## Cr2Mn (space group Cmcm)
r2SCAN meta-GGA results
remark: without LO-TO splitting
highest optical phonon frequency at Γ: 335 cm^-1

## InBiSe4 (space group P2/c)
HSE06 hybrid DFT results
mean atomic volume: 30.8 A^3/atom

## Ti2ZrNi4Sb4 (space group I-42m), shear strain of +3% between the [100] and [001] directions
PET-OMat-S (machine-learned potential) results
remark: without LO-TO splitting
highest optical phonon frequency at Γ: 263 cm^-1

## Ti4CuAg (space group P4/mmm)
r2SCAN meta-GGA results
enthalpy of formation: -0.09 eV atom⁻¹

## Ag3NbS3Se (space group R3m)
rMS-RPBEl results
calculated minimum direct energy gap: 2.030 eV

## PdInBi (space group P63mc)
HSE06 hybrid DFT results
elastic tensor component C33: 92.54 GPa
elastic tensor component C44: 15.07 GPa
Poisson's ratio νH in the Hill approximation: 0.398
polycrystalline longitudinal sound velocity: 2.961 km/s
transverse sound velocity vt of the polycrystalline aggregate: 1.219 km/s
θD from the mean sound velocity: 141.9 K

## SrCuGe (space group P63/mmc), biaxially strained by +0.8% in the (11-20) plane
DFT (PBEsol) results
lowest optical-branch frequency at the BZ center (negative for an imaginary mode): 66.61 cm^-1

## HgZnO2 (space group I-42d), at the lattice parameters of CdZnO2
HLE17 results
calculated minimum direct energy gap: 0.276 eV

## antifluorite Rb2Se
HSE06 hybrid DFT results
calculated minimum direct energy gap: 2.991 eV

## TiBiTe2 (space group P-6m2)
PET-OMat-S (machine-learned potential) results
Hill-averaged shear modulus GH: 23.60 GPa
Young's modulus (Voigt–Reuss–Hill average): 60.44 GPa
elastic tensor component C11: 64.58 GPa
elastic tensor component C12: 28.37 GPa
elastic tensor component C13: 21.82 GPa
elastic tensor component C33: 166.5 GPa

## W5MoN6 (space group P3m1)
DFT (PBEsol) results
enthalpy of formation: -0.23 eV atom⁻¹

## NbV3Pd8 (space group C2/m)
HSE06 hybrid DFT results
calculated electronic band gap: 0.00 eV

## Sc2ZnAl (space group P4/mmm), biaxially strained by +1% in the (110) plane
HSE06 hybrid DFT results
lowest optical-branch frequency at the BZ center (negative for an imaginary mode): 150.8 cm^-1

## KZn4P2As (space group P4/mmm)
MACE-MPA-0+D3(BJ) (machine-learned potential) results
enthalpy of formation: -0.24 eV atom⁻¹

## SrCaSn (space group F-43m)
DFT (PBEsol) results
average electron effective mass: 0.44 m_e

## Fr6H2BrCl3 (space group Cm)
DFT (PBEsol) results
average electron effective mass: 0.41 m_e

## Ti3Si4C7 (space group R3m), biaxially strained by -2% in the (10-10) plane
DFT (PBEsol) results
remark: doubtful
direction-averaged optical dielectric constant: 12.88
direction-averaged n(0): 3.590

## Bi2S2Se (space group R-3m)
rev-vdW-DF2 results
remark: without LO-TO splitting
highest optical phonon frequency at Γ: 247 cm^-1

## CuAu-ordered InGaP2 (space group P-4m2)
r2SCAN+D3(BJ)-ATM results
calculated electronic band gap: 1.42 eV
experiment: InGaP2 (alloy, F-43m): band gap 1.9 eV (295 K)

## delta-NbNi3, biaxially strained by -1.6% in the (010) plane
r2SCAN meta-GGA results
largest Nb–ligand distance in the first coordination shell: 2.585 angstrom
ε⊥ (normal to the (010) plane): 1.358 %

## Ta5Ru (space group Cmmm)
PET-OMat-S (machine-learned potential) results
incompressibility: 209 GPa

## Cd5HgSe4Te2 (space group P3m1)
DFT (PBEsol) results
mean atomic volume: 30.2 A^3/atom

## NiPtAl2 (space group P4/mmm), at the lattice parameters of RuPtAl2
r2SCAN meta-GGA results
magnetization M: 0.00 μB per atom

## AlHfPd2 (space group P4/mmm), at the lattice parameters of MgHfPd2
HSE06 hybrid DFT results
calculated electronic band gap: 0.00 eV
experiment: unstrained AlHfPd2 (L2_1, Fm-3m): band gap 0 eV (a metal, no gap)

## KSrHgAs (space group F-43m)
r2SCAN meta-GGA results
average electron effective mass: 0.21 m_e

## InAl4P3As2 (space group Imm2)
GFN1-xTB (tight binding) results
Hill-averaged shear modulus GH: 29.95 GPa
Young's modulus (Voigt–Reuss–Hill average): 78.15 GPa
Poisson's ratio νH in the Hill approximation: 0.305
estimated Vickers hardness (empirical correlation): 4.522 GPa
polycrystalline longitudinal sound velocity: 5.544 km/s
transverse sound velocity vt of the polycrystalline aggregate: 2.938 km/s

## LiBGeO4 (space group I-4)
QSGW results
calculated electronic band gap: 9.24 eV

## LaAu2ZnSi (space group I-4m2)
PET-OMat-S (machine-learned potential) results
elastic tensor component C44: 32.74 GPa
Poisson's ratio νH in the Hill approximation: 0.394
polycrystalline longitudinal sound velocity: 3.540 km/s
transverse sound velocity vt of the polycrystalline aggregate: 1.480 km/s
θD from the mean sound velocity: 181.3 K

## MoAl2 (space group Cmmm), on the lattice of TaAl2
HSE06 hybrid DFT results
lowest optical-branch frequency at the BZ center (negative for an imaginary mode): 122.3 cm^-1

## Zr2GaC (space group P63/mmc)
r2SCAN+rVV10 results
electronic density of states near the Fermi level (within about 0.2 eV): 0.321 states/eV per atom
ΔE (vs. R3m phase): -32.35 meV atom⁻¹

## AgCuZnAl (space group F-43m)
r2SCAN meta-GGA results
ρ_calc: 7.682 g/cm^3
mean nearest-neighbor separation: 2.646 angstrom
a: 6.110 angstrom
average Ag-site bond length (8 nearest neighbors): 2.646 angstrom

## InAl3AsSb3 (space group P3m1), at the lattice parameters of InGa3AsSb3
TASK results
calculated electronic band gap: 0.73 eV